Simulation summary

Task: estimate the DFT-PBEsol result for AlGaPAs (space group No. 26) (+3.6% shear deformation between [001] and [010]).
Answer: mean electron mass 0.23 m_e

Experiment gives Bi2Al4O9 (Pbam) a = 7.725, b = 8.116, c = 5.698 Å (300 K, diffraction, on the paper's own axes) and a density of 6220 kg/m³.
Task: estimate the DFT-PBEsol result for mullite-type Bi2Al4O9.
Answer: lattice constant a 7.692 Å, lattice constant b 8.151 Å, lattice constant c 5.709 Å, density 6.216 g/cm³, mean distance to the nearest neighbour 1.858 Å and shortest distance from O to its first shell of neighbours 1.746 Å

Task: estimate the SevenNet-l3i5 (machine-learned potential) result for ScGaO3 (space group No. 155) (-2.4% biaxial strain parallel to (0001)).
Answer: lowest optical phonon at the zone centre (negative if imaginary) 162.6 cm⁻¹

As measured, unstrained MoN (P63mc) has a volume of 10.01 Å³/atom (diffraction).
Task: estimate the SevenNet-l3i5 (machine-learned potential) result for NiAs-type MoN (space group P63/mmc) (+1% biaxial strain in the (0001) plane).
Answer: volume 10.3 Å³/atom

Task: estimate the SevenNet-0 (machine-learned potential) result for Cu3V2Sb4 (space group No. 194) (-2.25% strain applied along the [1-100] axis).
Answer: energy relative to the unstrained cell 2.860 meV/atom and uniaxial stress, positive in tension -2.175 GPa

Task: estimate the DFT-PBEsol result for CaZrO2F2 (space group No. 160).
Answer: volume 12.2 Å³/atom

Task: estimate the AM05 result for SrBaRu2O6 (space group Fm-3m) (at 2 GPa).
Answer: density of states within about 0.2 eV of the Fermi level 0.692 states/eV per atom, spin polarisation near the Fermi level 8.47 % and largest spin moment on one atom 0.604 μB

Q: What does RPBE give for InAlBi2 (space group Amm2)?
A: The bulk modulus is 36 GPa.

Q: What does DFT-r2SCAN give for Zn3SeTe2 (space group No. 156)?
A: The hole mass (harmonic mean over directions) is 0.241 m_e, the shear modulus (Hill average) is 26.33 GPa, the Young's modulus (Hill average) is 67.90 GPa, the elastic constant C11 is 94.25 GPa and the elastic constant C12 is 35.69 GPa.

Measurements on AlN (P63mc) find a Debye temperature of 950 K (wurtzite, 0 K, calorimetric).
Q: What does PBE+D3(BJ) give for wurtzite AlN?
A: The elastic Debye temperature is 925.7 K.

Q: What does PBE+D3(BJ) give for SbAsF6 (space group No. 6) (+1.8% shear deformation between [100] and [010])?
A: The hole mass (harmonic mean over directions) is 2.125 m_e, the energy relative to the unstrained cell is -0.100 meV/atom and the shear stress is 0.148 GPa.

Task: estimate the rigid-ion Morse (force field) result for NiO (space group No. 166) (-2% strain applied along the [11-20] axis).
Answer: energy relative to the unstrained cell 3.486 meV/atom and uniaxial stress, positive in tension -6.145 GPa

Task: estimate the revTPSS result for CaTiO3 (space group Pm-3m) (on the lattice of CaSnO3).
Answer: mean electron mass 0.63 m_e

Task: estimate the GFN1-xTB (tight binding) result for a 2D sheet of Si.
Answer: mean in-plane Young's modulus of the sheet 56.90 N/m

Q: What does DFT-PBEsol give for Zn5SSe3Te (space group Imm2) (+1.5% biaxial strain in the (001) plane)?
A: The hole mass (harmonic mean over directions) is 0.240 m_e, the energy relative to the unstrained cell is 2.323 meV/atom and the mean in-plane stress, positive in tension is 1.148 GPa.

Task: estimate the PBE+D3(BJ) result for TaPtS4 (space group No. 12).
Answer: density of states within about 0.2 eV of the Fermi level 0.550 states/eV per atom

Task: estimate the DFT-PBEsol result for CdMnO2 (space group No. 166) (-2.4% biaxial strain parallel to (0001)).
Answer: net moment 1.24 μB/atom

Q: What does DFT-r2SCAN give for Ge5SiN8 (space group No. 82) (-1% biaxial strain parallel to (001))?
A: The volume is 10.9 Å³/atom.

Q: What does DFT-PBE give for CsCrP2Se7 (space group No. 5) (+1% strain applied along the [100] axis)?
A: The largest spin moment on one atom is 2.846 μB, the energy relative to the unstrained cell is 0.420 meV/atom and the uniaxial stress, positive in tension is 0.437 GPa.

When IrO2 (P42/mnm) is measured, the formation enthalpy is -241.5 kJ/mol (298 K).
Q: What does DFT-r2SCAN give for IrO2 (space group Pa-3)?
A: The energy of formation is -0.86 eV/atom.

Task: estimate the DFT-r2SCAN result for Cd2Ge2N3Cl3 (space group No. 146).
Answer: volume 16.7 Å³/atom

In the lab, ScN (Fm-3m) shows a highest zone-centre phonon of 340.7 cm⁻¹ (film, spectroscopic ellipsometry).
Q: What does PET-OMAD-S (machine-learned potential) give for rocksalt ScN (space group No. 225) (+1.5% shear deformation between [001] and [110]) (remark: without LO-TO splitting)?
A: The top optical phonon is 346 cm-1.

Q: What does PET-MAD-S 1.6 (machine-learned potential) give for hexagonal GaN (-1.5% biaxial strain parallel to (11-20))?
A: The lowest optical phonon at the zone centre (negative if imaginary) is 141.2 cm⁻¹.

Experiment gives unstrained BaTiO3 (R3m) a volume of 12.84 Å³/atom (diffraction).
Q: What does DFT (LDA) give for rhombohedral BaTiO3 (space group R3m) (-2.4% biaxial strain in the (0001) plane)?
A: The volume is 11.9 Å³/atom.

Task: estimate the r²SCAN+rVV10 result for C15 RbBi2 (remark: doubtful: the k-mesh, or the interpolation on it, may be too coarse).
Answer: density of states within about 0.2 eV of the Fermi level 0.667 states/eV per atom

Q: What does TPSS give for ZrNbSi2 (space group No. 26)?
A: The density of states within about 0.4 eV of the Fermi level is 0.460 states/eV per atom.

Task: estimate the DFT-PBE result for GeSiO4 (space group No. 164) (under an applied pressure of 2 GPa).
Answer: change in volume -1.536 %

Q: What does DFT-PBE give for SiGe (space group No. 194)?
A: The density of states within about 0.2 eV of the Fermi level is 0.371 states/eV per atom, the shear modulus (Hill average) is 26.58 GPa, the Young's modulus (Hill average) is 71.05 GPa and the energy relative to the P3m1 structure is 315.0 meV/atom.

In the lab, unstrained MgSiP2 (chalcopyrite, I-42d) shows a band gap of 2.34 eV (UV-vis-NIR transmittance).
Q: What does HSE06@PBE give for chalcopyrite MgSiP2 ((001) plane strained biaxially by +3%, remaining dimensions unchanged)?
A: The calculated band gap is 2.03 eV.

Q: What does DFT-r2SCAN give for O1-NiO2 (space group No. 164)?
A: The calculated band gap is 1.19 eV.

Task: estimate the DFT-PBEsol result for RuCoSi4 (space group No. 166) (under an applied pressure of 7.5 GPa).
Answer: density of states within about 0.2 eV of the Fermi level 0.340 states/eV per atom

Q: What does DFT-PBE give for Na4Br3Cl (space group No. 221) (at the lattice parameters of Ag4Br3Cl)?
A: The lowest optical phonon at the zone centre (negative if imaginary) is 55.92 cm⁻¹.